Calculations on BeSc2Te4 (Pnma, No. 62) (start: r²SCAN) with G0W0 from r2SCAN yield a lowest direct E_g^QP (G0W0 from r2SCAN) of 1.63 eV and a difference between the direct and fundamental band gaps (G0W0 from r2SCAN) of 0.00 eV.
With G0W0 from r2SCAN, we obtain for Mg2TeSe (R3m, No. 160) (start: r²SCAN) a lowest direct E_g^QP (G0W0 from r2SCAN) of 3.58 eV and a difference between the direct and fundamental band gaps (G0W0 from r2SCAN) of 0.00 eV.
With G0W0 from r2SCAN, we obtain for La5Nd3O12 (P3m1, No. 156) (start: r²SCAN) (remark: 4f levels left out) a lowest direct E_g^QP (G0W0 from r2SCAN) of 5.88 eV and a difference between the direct and fundamental band gaps (G0W0 from r2SCAN) of 0.19 eV.
With G0W0 from r2SCAN, we obtain for Si4O8Se (P1, No. 1) (start: r²SCAN) a lowest direct E_g^QP (G0W0 from r2SCAN) of 3.96 eV and a difference between the direct and fundamental band gaps (G0W0 from r2SCAN) of 0.11 eV.
With G0W0 from r2SCAN, we obtain for RbMgAs (P4/nmm, No. 129) (start: r²SCAN) a lowest direct E_g^QP (G0W0 from r2SCAN) of 2.78 eV and a difference between the direct and fundamental band gaps (G0W0 from r2SCAN) of 0.10 eV.
Calculations on BeZnAl2As2Te2 (P-421m) (start: r²SCAN) with G0W0 from r2SCAN yield a lowest direct E_g^QP (G0W0 from r2SCAN) of 2.75 eV and a difference between the direct and fundamental band gaps (G0W0 from r2SCAN) of 0.00 eV.
Experimentally, WSeS (alloy, P63/mmc) has an optical gap of 1.77 eV (1 layer, micro-photoluminescence peak). With G0W0 from r2SCAN, we obtain for WSeS (Pnma, No. 62) (start: r²SCAN) a lowest direct E_g^QP (G0W0 from r2SCAN) of 2.07 eV and a difference between the direct and fundamental band gaps (G0W0 from r2SCAN) of 0.29 eV.
Calculations on CaBi2O6 (P-31m) (start: r²SCAN) with G0W0 from r2SCAN yield a lowest direct E_g^QP (G0W0 from r2SCAN) of 3.11 eV and a difference between the direct and fundamental band gaps (G0W0 from r2SCAN) of 0.19 eV.
With G0W0 from r2SCAN, we obtain for CsRbPbS3 (P-1) (start: r²SCAN) a lowest direct E_g^QP (G0W0 from r2SCAN) of 3.17 eV and a difference between the direct and fundamental band gaps (G0W0 from r2SCAN) of 0.00 eV.
With G0W0 from r2SCAN, we obtain for RbAlF4 (P4/mbm, No. 127) a lowest direct E_g^QP (G0W0 from r2SCAN) of 12.58 eV and a difference between the direct and fundamental band gaps (G0W0 from r2SCAN) of 0.15 eV.
Calculations on RbSnP (P63mc) (start: r²SCAN) with G0W0 from r2SCAN yield a lowest direct E_g^QP (G0W0 from r2SCAN) of 1.43 eV and a difference between the direct and fundamental band gaps (G0W0 from r2SCAN) of 0.00 eV.
Calculations on LiDyOF2 (Cmcm, No. 63) with G0W0 from r2SCAN (remark: 4f levels left out) yield a lowest direct E_g^QP (G0W0 from r2SCAN) of 7.94 eV and a difference between the direct and fundamental band gaps (G0W0 from r2SCAN) of 0.12 eV.
With G0W0 from r2SCAN, we obtain for ZnGa2TeS3 (P1, No. 1) (start: r²SCAN) a lowest direct E_g^QP (G0W0 from r2SCAN) of 3.02 eV and a difference between the direct and fundamental band gaps (G0W0 from r2SCAN) of 0.00 eV.
With G0W0 from r2SCAN, we obtain for Ba(OH)I (Pnma) (start: r²SCAN) a lowest direct E_g^QP (G0W0 from r2SCAN) of 6.44 eV and a difference between the direct and fundamental band gaps (G0W0 from r2SCAN) of 0.00 eV.
With G0W0 from r2SCAN, we obtain for Cs10Ge4Te3 (P-42m, No. 111) (start: r²SCAN) a lowest direct E_g^QP (G0W0 from r2SCAN) of 2.20 eV and a difference between the direct and fundamental band gaps (G0W0 from r2SCAN) of 0.04 eV.
Calculations on Li3InV2O8 (R3) with G0W0 from r2SCAN yield a lowest direct E_g^QP (G0W0 from r2SCAN) of 5.57 eV and a difference between the direct and fundamental band gaps (G0W0 from r2SCAN) of 0.04 eV.
With G0W0 from r2SCAN, we obtain for GaAlAs2 (Pna21, No. 33) (start: r²SCAN) a lowest direct E_g^QP (G0W0 from r2SCAN) of 2.20 eV and a difference between the direct and fundamental band gaps (G0W0 from r2SCAN) of 0.00 eV.
Calculations on Ba4Sb2O (I4mm, No. 107) (start: r²SCAN) with G0W0 from r2SCAN yield a lowest direct E_g^QP (G0W0 from r2SCAN) of 1.56 eV and a difference between the direct and fundamental band gaps (G0W0 from r2SCAN) of 0.00 eV.
Calculations on NaLiNb2Te4 (P-3m1, No. 164) (start: r²SCAN) with G0W0 from r2SCAN yield a lowest direct E_g^QP (G0W0 from r2SCAN) of 1.22 eV and a difference between the direct and fundamental band gaps (G0W0 from r2SCAN) of 0.40 eV.
With G0W0 from r2SCAN, we obtain for HgCdIn4Se8 (F-43m, No. 216) (start: r²SCAN) a lowest direct E_g^QP (G0W0 from r2SCAN) of 0.90 eV and a difference between the direct and fundamental band gaps (G0W0 from r2SCAN) of 0.22 eV.
Calculations on Hf2N2Po (C2/c, No. 15) (start: r²SCAN) with G0W0 from r2SCAN yield a lowest direct E_g^QP (G0W0 from r2SCAN) of 1.82 eV and a difference between the direct and fundamental band gaps (G0W0 from r2SCAN) of 0.08 eV.
Experimentally, Sb2O3 (Pccn) has a band gap of 3.32 eV (powder, UV-Vis diffuse reflectance). Calculations on valentinite (Sb2O3) (start: r²SCAN) with G0W0 from r2SCAN yield a lowest direct E_g^QP (G0W0 from r2SCAN) of 3.83 eV and a difference between the direct and fundamental band gaps (G0W0 from r2SCAN) of 0.00 eV.
With G0W0 from r2SCAN, we obtain for Mg2PdO4 (P4122) a lowest direct E_g^QP (G0W0 from r2SCAN) of 3.53 eV and a difference between the direct and fundamental band gaps (G0W0 from r2SCAN) of 0.04 eV.
With G0W0 from r2SCAN, we obtain for LaTaO4 (C2/c, No. 15) a lowest direct E_g^QP (G0W0 from r2SCAN) of 6.40 eV and a difference between the direct and fundamental band gaps (G0W0 from r2SCAN) of 0.16 eV.